Calculated properties

| formula | space group | experiment | theory | result |
|---|---|---|---|---|
| P3O7 | Pnma | - | r²SCAN+rVV10 | volumetric mass density 2.93 g/cm3; signed distance to the hull of all other phases (positive above) 7 meV atom⁻¹; cohesive energy E<sub>c</sub> 5.17 eV/atom |
| ThFe | Cmcm, no. 63 | - | r²SCAN with spin-orbit coupling in second variation | orbital contribution μ<sub>L</sub> to the moment of the most magnetic atom in r²SCAN 0.006 μB |
| AlMoO<sub>3</sub> | R-3, no. 148 | - | r²SCAN+U | bulk modulus K 225 GPa |
| Fe<sub>6</sub>RuAl<sub>8</sub> | P4/mmm, no. 123 | - | r²SCAN | net spin moment 0.3 μB/atom |
| ordered In<sub>0.5</sub>Ga<sub>0.5</sub>Sb<sub>0.5</sub>As<sub>0.5</sub> | P3m1, no. 156 | - | r²SCAN+rVV10 | shear modulus 26 GPa; E-modulus 68 GPa |
| Fe2MnSi | Fm-3m | volume = 10.92 Å³/atom (diffraction) | r²SCAN | atomic volume 11 Å3/atom |
| GeSi2P4 | C2 | - | r²SCAN+rVV10 | formation energy -0.1 eV/atom |
| GaV<sub>2</sub>O<sub>4</sub> | C2/c, no. 15 | - | r²SCAN+U | energy gain of the most stable altermagnetic configuration over the lowest non-altermagnetic one -23.5 meV per magnetic atom |
| Rh2GeS5 | P-1 | - | r²SCAN | formation energy -0.5 eV/atom |
| BeB2 | F-43m | - | r²SCAN | net spin moment 0.0 μB/atom |
| LiBa<sub>4</sub>MnWTeO<sub>12</sub> | R3m, no. 160 | - | r²SCAN+U | net spin moment 0.0 μB/atom |
| KAl<sub>23</sub>O<sub>34</sub> | Amm2, no. 38 | - | HSE06 | formation energy -3.0 eV/atom |